Computed values

* monoclinic RbInS₂ in C2/c, monoclinic: r²SCAN+rVV10 E_coh 3.58 eV per atom
* orthorhombic ZrI₃ in Pmmn, orthorhombic: HSE06+D3 lattice constant a 6.544 angstrom, lattice parameter b 12.296 angstrom, lattice parameter c 7.104 angstrom; vs measured: a = 6.679, b = 12.594, c = 7.292 Å (293 K, diffraction, on the paper's own axes)
* monoclinic NaSb in P2₁/c, monoclinic: revPBE+D3 lattice constant a 6.465 angstrom, lattice parameter b 6.256 angstrom, lattice parameter c 11.949 angstrom, angle β between lattice vectors a and c 115.30 deg; vs measured: a = 6.8, b = 6.34, c = 12.48 Å (experimental cell quoted from Crystal Structures 1, on the paper's own axes)
* monoclinic Ni₃Sn₄ in C2/m, monoclinic: DFT-r2SCAN C33 186 GPa, C44 68.3 GPa, C66 50.6 GPa
* cubic Be₂C in Fm3̄m, cubic: DFT-PBEsol lattice constant a 4.311 angstrom; vs measured: a = 4.34 Å (CaF2 type)
* Ru2VSi in Fm-3m: DFT (LDA) (remark: in its own antiferromagnetic order) magnetic moment 0.00 Bohr magnetons per atom
* cubic CeRh₃ in Pm3̄m, cubic: vdW-DF3-opt2 magnetic moment 0.00 Bohr magnetons per atom
* B32 LiIn: HSE06+D3 ΘD 276 K